Simulation summary

[HSE06 hybrid DFT] Ba5Ga6 in P-6m2: bulk modulus B0 = 29 GPa
[MS-B86bl] Fe4Ni2GaSn in P-4m2: N(E) within ~0.2 eV of EF = 0.445 states/eV per atom, spin polarisation near the Fermi level = -11.71 %, highest spin moment of any atom = 2.807 Bohr magnetons
[r2SCAN meta-GGA] Föppl-structure lithium peroxide, starting from the P63/mmc structure: V/N = 7.9 Å³/atom; vs measured: volume = 8.47 Å³/atom (diffraction)
[WC] Cs2PdHg2Cl8 in C2/m, on the lattice of Rb2PdHg2Cl8 (remark: doubtful: it relaxed to a cell whose proportions differ from the given one's by over 8%): average electron effective mass = 2.19 m_0